DFT results

iridium diboride (IrB$_2$) (Pmmn, orthorhombic) by PBEsol (remark: without LO-TO splitting) -> highest-frequency Γ mode without LO–TO splitting 747 cm^-1
MgScTi (P3m1), on the lattice of MgScZr by HSE12 (remark: without LO-TO splitting) -> highest-frequency Γ mode without LO–TO splitting 238 cm^-1
Al$_4$PAs$_2$Sb (R3m, rhombohedral), +1% uniaxial strain along [0001] by PBEsol (remark: without LO-TO splitting) -> highest-frequency Γ mode without LO–TO splitting 417 cm^-1
Ag$_2$HgGeS$_4$ (I$\bar{4}$2m, tetragonal) by PET-OMAD-S (machine-learned potential) (remark: without LO-TO splitting) -> highest-frequency Γ mode without LO–TO splitting 359 cm^-1
Ti$_2$HgCl$_4$ (C2/m, monoclinic), at 1 GPa by r²SCAN+D3(BJ) (remark: without LO-TO splitting) -> highest-frequency Γ mode without LO–TO splitting 405 cm^-1
NiAs-type magnesium telluride (P6$_3$/mmc, hexagonal), +0.5% biaxial strain in the (0001) plane by r²SCAN+D3(BJ)-ATM (remark: without LO-TO splitting) -> highest-frequency Γ mode without LO–TO splitting 312 cm^-1
Zn$_6$S$_3$Se$_2$Te (P3m1, trigonal), +0.75% biaxial strain in the (0001) plane by Stillinger-Weber (force field) (remark: without LO-TO splitting) -> highest-frequency Γ mode without LO–TO splitting 446 cm^-1
SrCa3Te2S2 (Cmmm), -1.5% biaxial strain in the (001) plane by r²SCAN (remark: without LO-TO splitting) -> highest-frequency Γ mode without LO–TO splitting 271 cm^-1
SiSn (P6$_3$mc, hexagonal), +2% biaxial strain in the (0001) plane, other dimensions held by HSE06 (remark: without LO-TO splitting) -> highest-frequency Γ mode without LO–TO splitting 350 cm^-1
ZrV4W (F-43m) by r²SCAN (remark: without LO-TO splitting) -> highest-frequency Γ mode without LO–TO splitting 337 cm^-1
cotunnite hafnium oxide, +2.4% biaxial strain in the (001) plane by PBEsol (remark: without LO-TO splitting) -> highest-frequency Γ mode without LO–TO splitting 680 cm^-1; vs measured: unstrained HfO2 (P21/c): highest zone-centre phonon 773 cm⁻¹ (Raman scattering)
Zr$_4$PdAu (P4/mmm, tetragonal) by PBEsol (remark: without LO-TO splitting) -> highest-frequency Γ mode without LO–TO splitting 224 cm^-1
TiW$_2$MoSi$_8$ (Pmmm, orthorhombic) by PBEsol (remark: without LO-TO splitting) -> highest-frequency Γ mode without LO–TO splitting 436 cm^-1
In$_2$Al$_3$N$_5$ (I$\bar{4}$m2, tetragonal), on the lattice of In2Ga3N5 by HSE06 (remark: without LO-TO splitting) -> highest-frequency Γ mode without LO–TO splitting 737 cm^-1
Ta$_2$V$_3$Fe (R$\bar{3}$m, rhombohedral) by HSE12s (remark: without LO-TO splitting) -> highest-frequency Γ mode without LO–TO splitting 436 cm^-1
PdNi$_2$Al (P4/mmm, tetragonal) by HSE06 (remark: without LO-TO splitting) -> highest-frequency Γ mode without LO–TO splitting 291 cm^-1
BeCdSe2 (I-42d) by PBEsol (remark: without LO-TO splitting) -> highest-frequency Γ mode without LO–TO splitting 501 cm^-1
Na3Sr3P2Sb (P-62m) by PBEsol (remark: without LO-TO splitting) -> highest-frequency Γ mode without LO–TO splitting 218 cm^-1
Ta$_3$Co$_2$In$_3$ (P$\bar{6}$2m, hexagonal) by MACE-MPA-0 (machine-learned potential) (remark: without LO-TO splitting) -> highest-frequency Γ mode without LO–TO splitting 174 cm^-1
SnZnSe$_2$ (Pmmn, orthorhombic) by rVV10 (remark: without LO-TO splitting) -> highest-frequency Γ mode without LO–TO splitting 220 cm^-1
Y$_6$BiO$_{12}$ (R$\bar{3}$, rhombohedral) by r²SCAN (remark: without LO-TO splitting) -> highest-frequency Γ mode without LO–TO splitting 629 cm^-1
La$_2$FeNiO$_6$ (R$\bar{3}$, rhombohedral) by PET-OMat-S (machine-learned potential) (remark: without LO-TO splitting) -> highest-frequency Γ mode without LO–TO splitting 593 cm^-1
Au$_3$NbSe$_4$ (P$\bar{4}$3m, cubic) by PBEsol (remark: without LO-TO splitting) -> highest-frequency Γ mode without LO–TO splitting 266 cm^-1
Sc$_2$CSe (P6$_3$/mmc, hexagonal) by HSE06 (remark: without LO-TO splitting) -> highest-frequency Γ mode without LO–TO splitting 613 cm^-1
TlHBr (Immm, orthorhombic) by PBEsol (remark: without LO-TO splitting) -> highest-frequency Γ mode without LO–TO splitting 4164 cm^-1
YMnSi (P4/nmm, tetragonal) by PBEsol (remark: without LO-TO splitting) -> highest-frequency Γ mode without LO–TO splitting 365 cm^-1
Ti$_2$TaSi$_6$ (C222, orthorhombic) by PET-OMAD-S (machine-learned potential) (remark: without LO-TO splitting) -> highest-frequency Γ mode without LO–TO splitting 389 cm^-1
TaPtNi2 (I4/mmm) by PBEsol (remark: without LO-TO splitting) -> highest-frequency Γ mode without LO–TO splitting 231 cm^-1
NaLiZrSe$_3$ (C2/m, monoclinic), -0.8% biaxial strain in the (001) plane by HSE06 (remark: without LO-TO splitting) -> highest-frequency Γ mode without LO–TO splitting 287 cm^-1
MgZr$_3$ (I4/mmm, tetragonal), -0.75% biaxial strain in the (001) plane by PET-MAD-S 1.6 (machine-learned potential) (remark: without LO-TO splitting) -> highest-frequency Γ mode without LO–TO splitting 248 cm^-1
Mn3Fe2 (P4/mmm) by MEAM (force field) (remark: without LO-TO splitting) -> highest-frequency Γ mode without LO–TO splitting 242 cm^-1
MgCdSn$_2$P$_2$As$_2$ (P1, triclinic), -1.5% uniaxial strain along [100] by PET-OMat-S (machine-learned potential) (remark: without LO-TO splitting) -> highest-frequency Γ mode without LO–TO splitting 342 cm^-1